First-principles data

Experiment gives the (110) surface of InP (F-43m) a surface energy of 0.86 J/m² (single crystal, (110) face, indentation bend fracture).
Q: What does PBE+D3(BJ) give for the (110) surface of zinc-blende InP (F-43m) (10.5 Å film) (remark: doubtful: it includes the strain energy of another functional's geometry)?
A: The surface energy is 0.8 J/m2.

Q: What does PET-OMat-S (machine-learned potential) give for the (010) facet of VNbAs<sub>4</sub> (Cm) (film thickness 6.7 Å)?
A: The surface energy is 1.4 J/m2.

Q: What does HSE06@PBE give for PtSnS<sub>2</sub>Se<sub>2</sub> (Pm)?
A: The computed band gap is 0.8 eV.

Task: estimate the LDA result for a neutral Al vacancy (site 3 of 3) in TiTaAl6 (Cmmm) (32-atom cell).
Answer: density of states within about 0.4 eV of the Fermi level 0.428 states/eV per atom

Task: estimate the GGA-PBEsol result for B substituting for N (next to 2 Hf and 4 Zr) in HfZrN2 (P4/mmm) (1 in 16).
Answer: density of states within about 0.4 eV of the Fermi level 0.302 states/eV per atom

Task: estimate the revTPSS result for a neutral As vacancy in Al<sub>3</sub>As<sub>2</sub>Sb (I-4m2) (54-atom supercell, elemental reference states) (remark: doubtful: it includes the strain energy of another functional's geometry).
Answer: formation energy 3.9 eV

Task: estimate the B3LYP result for Ti<sub>2</sub>ZrHfO<sub>8</sub> (Pm).
Answer: computed band gap 4.6 eV

In the lab, Mo2S3Se (alloy, P63/mmc) shows an optical gap of 1.79 eV (1 layer, photoluminescence).
Task: estimate the HSE result for Mo<sub>2</sub>S<sub>3</sub>Se (Pmm2).
Answer: computed widest gap near the Fermi level 1.284 eV and computed gap between filled and empty levels 1.284 eV

Q: What does GGA-PBE give for the (11-20) facet of PbSb<sub>2</sub>O<sub>6</sub> (P-31m) (film thickness 10.8 Å)?
A: The ionization energy is 7.2 eV.

Q: What does GGA-PBEsol give for Ga<sub>4</sub>AlInN<sub>6</sub> (Cm)?
A: The formation energy is -0.6 eV/atom.

Task: estimate the SevenNet-l3i5 (machine-learned potential) result for Al substituting for Hg in a sheet of HgSO<sub>4</sub> (1-in-4 replacement).
Answer: substitution energy -6.0 eV

Q: What does MACE-MPA-0 (machine-learned potential) give for Ga substituting for Ti in Ti<sub>3</sub>Si<sub>3</sub>N<sub>8</sub> (P-6) (1-in-6 replacement)?
A: The substitution energy is 2.5 eV.

Q: What does GGA-PBE give for the (100) facet of Sc<sub>4</sub>YN<sub>5</sub> (C2/m) (film thickness 9.4 Å)?
A: The mean distance to the nearest neighbour is 2.103 Å, the distance between the film's outermost nuclei is 7.891 Å and the shortest distance between two atoms is 2.019 Å.

Q: What does r²SCAN give for In<sub>2</sub>Pt<sub>3</sub> (P6<sub>3</sub>/mmc)?
A: The density of states within about 0.4 eV of the Fermi level is 0.190 states/eV per atom.

In the lab, AlMn (P4/mmm) shows a = 2.77, c = 3.54 Å (τ, tetragonally distorted CsCl type). In the lab, AlMn (τ (L1_0), P4/mmm) shows a density of 5.2 g/cm³.
Q: What does GGA-PBEsol give for AlMn (P4/mmm)?
A: The lattice constant a is 2.733 Å, the lattice constant c is 3.434 Å, the density is 5.303 g/cm³, the mean distance to the nearest neighbour is 2.585 Å and the shortest distance between two atoms is 2.585 Å.

Q: What does GGA-PBE give for the (100) facet of Al<sub>4</sub>GaAs<sub>5</sub> (I-4) (film thickness 4.5 Å)?
A: The ionization energy is 4.6 eV.

Task: estimate the GGA-PBEsol result for W substituting for Zr in Zr<sub>3</sub>O (P6<sub>3</sub>22) (1-in-18 replacement).
Answer: density of states within about 0.4 eV of the Fermi level 0.660 states/eV per atom

Q: What does SevenNet-l3i5+D3(BJ) (machine-learned potential) give for the (100) facet of MgGeO<sub>3</sub> (C2/m) (film thickness 10.7 Å)?
A: The surface energy is 1.0 J/m2.

Task: estimate the PET-OMat-S (machine-learned potential) result for Cs<sub>4</sub>BrCl<sub>3</sub> (Im-3m).
Answer: shear modulus (Hill average) 7.20 GPa, Young's modulus (Hill average) 18.43 GPa, highest zone-centre vibration of the computed cell 95.08 cm⁻¹, energy of mixing from CsCl and CsBr in the Pm-3m structure 5.384 meV/atom, Poisson's ratio (Hill average) 0.280 and longitudinal speed of sound in a polycrystal 2.473 km/s

Q: What does LAK give for the neutral O vacancy (next to 2 Nb and 1 Ti) in orthorhombic HfNbTi2O8 (Pmmm) (36 atoms per supercell)?
A: The density of states within about 0.4 eV of the Fermi level is 0.188 states/eV per atom.

Task: estimate the GGA-PBEsol result for NiPdCoMn (Pmm2).
Answer: density of states within about 0.2 eV of the Fermi level 0.850 states/eV per atom, mean Fermi velocity 2.699 10⁵ m/s, spin polarisation near the Fermi level -37.83 % and largest spin moment on one atom 3.228 μB

Task: estimate the GGA-PBEsol result for a neutral aluminum vacancy defect (next to 1 In and 3 Se) in a sheet of aluminum indium gallium selenide Al2InGaSe4 (32-atom cell, chemical potentials of the pure elements) (remark: doubtful: it includes the strain energy of another functional's geometry).
Answer: formation energy 2.3 eV

Task: estimate the r2SCAN+rVV10 result for the (010) facet of Ni<sub>2</sub>GeSi (Pmc2<sub>1</sub>) (film thickness 11.5 Å).
Answer: density of states within about 0.2 eV of the Fermi level 0.502 states/eV per atom

As measured, WZnBa2O6 (Fm-3m) has a volume of 13.37 Å³/atom (diffraction).
Task: estimate the GGA-PBEsol result for double perovskite WZnBa<sub>2</sub>O<sub>6</sub>.
Answer: volume 13 Å³/atom

Q: What does GGA-PBEsol give for the (001) facet of Al<sub>5</sub>Co (P2/m) (film thickness 6.5 Å)?
A: The density of states within about 0.2 eV of the Fermi level is 0.590 states/eV per atom.

Q: What does LDA give for the (11-20) facet of Ga<sub>3</sub>In<sub>2</sub>P<sub>5</sub> (R3m) (film thickness 5.9 Å) (remark: doubtful: it includes the strain energy of another functional's geometry)?
A: The surface energy is 0.9 J/m2.

Q: What does revTPSS give for PdRuSi<sub>4</sub> (R-3m)?
A: The density of states within about 0.4 eV of the Fermi level is 0.363 states/eV per atom.

As measured, SnSe (Fm-3m) has a volume of 27.27 Å³/atom (diffraction).
Task: estimate the GGA-PBEsol result for rock-salt SnSe (Fm-3m).
Answer: volume 26 Å³/atom

Task: estimate the GGA-PBEsol result for the (100) surface of In2AlAs3 (I-4m2) (4.2 Å film).
Answer: electron affinity 3.7 eV

Task: estimate the LAK result for InSc<sub>3</sub>N<sub>4</sub> (Pm-3m).
Answer: volume 12 Å³/atom

Q: What does LDA give for a neutral tellurium vacancy (site 1 of 2) in trigonal S1 Se1 Sn2 Te2 (P3m1) (24-atom cell, chemical potentials of the pure elements)?
A: The formation energy is 0.6 eV.

Q: What does GGA-PBE give for neutral antisite Ga on the In sublattice in GaInS<sub>3</sub> (R32) (30-atom supercell, elemental reference states)?
A: The formation energy is 0.1 eV.